DFT-HSE06 gives a (100) film of BaCdBiF (about 9 Å thick (on the ordered crystal's own axes), with P for the outermost Bi) a calculated minimum direct band gap of 0.960 eV.
DFT-HSE06 predicts that the orthorhombic Y3Sc2InN6(010) surface (Cmmm) (21.3 Å film) has a calculated minimum direct band gap of 1.368 eV.
DFT-r2SCAN predicts that the (100) surface of BeCdSe2 (Pna21) (6.7 Å film) has a calculated minimum direct band gap of 2.553 eV.
DFT-HSE06 predicts that the (100) surface of In4PAs3 (Pmn21) (8.5 Å film) has a calculated minimum direct band gap of 1.586 eV.
DFT-HSE06 gives the tetragonal RbLi2F3(100) surface (I4/mmm) (7.7 Å film) a calculated minimum direct band gap of 7.585 eV.
DFT-HSE06 gives the tetragonal Na4InBr5(110) surface (I4/m) (13.5 Å film) a calculated minimum direct band gap of 3.492 eV.
HISS gives the monoclinic RbHgSbSe3(001) surface (P21/c) (4.2 Å film) a calculated minimum direct band gap of 2.185 eV.
HISS gives monoclinic K2S2O5 (P21/m) a calculated minimum direct band gap of 5.600 eV.
DFT-PBEsol predicts that the orthorhombic HfTi2SiO8(100) surface (Imm2) (9.6 Å film) has a calculated minimum direct band gap of 1.296 eV.
DFT-r2SCAN predicts that the rhombohedral MgNiO3(0001) surface (R-3) (13.5 Å film) has a calculated minimum direct band gap of 1.201 eV.
GW (G0W0@r2SCAN) gives tetragonal ordered Zr0.5Ti0.5O2 (P-421m) a calculated minimum direct band gap of 4.074 eV. Measurements on Zr0.5Ti0.5O2 (alloy, Pbcn) find a band gap of 3.65 eV (diffuse reflectance at room temperature).
HSE06@PBE predicts that a 2D slab of orthorhombic TlF (thallium fluoride) (Pbcm) (2 layers) has a calculated minimum direct band gap of 4.154 eV.
DFT-HSE06 gives the monoclinic YMoN3(001) surface (C2/c) (8.6 Å film) a calculated minimum direct band gap of 2.348 eV.
SCAN gives the monoclinic Ge5Si(010) surface (P21/m) (8.0 Å film, hydrogen-capped) a calculated minimum direct band gap of 1.418 eV.
DFT-HSE06 predicts that the tetragonal Ba4As2O(100) surface (I4mm) (10.1 Å film) has a calculated minimum direct band gap of 0.905 eV.
HSE12 predicts that trigonal CdZn2STe2 (P3m1) has a calculated minimum direct band gap of 1.861 eV and a reciprocal of the direction-averaged inverse hole effective mass of 0.280 m₀.
DFT-HSE06 predicts that AlBN2 (Pc) has a calculated minimum direct band gap of 4.486 eV.
DFT-HSE06 gives the (100) surface of Cs2TiBr5I (I4mm) (3.8 Å film) a calculated minimum direct band gap of 2.606 eV.
DFT-HSE06 gives the (110) surface of Sr2AuBi (Fm-3m) (5.6 Å film) a calculated minimum direct band gap of 0.951 eV.
DFT-PBEsol gives the trigonal ordered Mg0.25Zn0.75S0.25Se0.75(11-20) surface (P3m1) (6.0 Å film) a calculated minimum direct band gap of 2.495 eV.
DFT-HSE06 gives the triclinic BaAs2Te2Se6(110) surface (P-1) (13.0 Å film) a calculated minimum direct band gap of 1.655 eV.
r2SCAN+SOC predicts that a (100)-oriented surface of tetragonal BaAl2S4 (barium thioaluminate) (P4/nbm) (15.3 Å film) has a calculated minimum direct band gap of 3.969 eV. Measurements on bulk BaAl2S4 (cubic, Pa-3) find a band gap of 4.1 eV.
HISS gives the (100) surface of Si (C2/m) (12.0 Å film, hydrogen-capped) a calculated minimum direct band gap of 2.002 eV. In experiments on bulk Si (diamond, Fd-3m), the smallest direct gap is 3.4 eV (approximate).
HISS gives the trigonal SrCu2Se2(11-20) surface (P-3m1) (8.2 Å film) a calculated minimum direct band gap of 2.277 eV.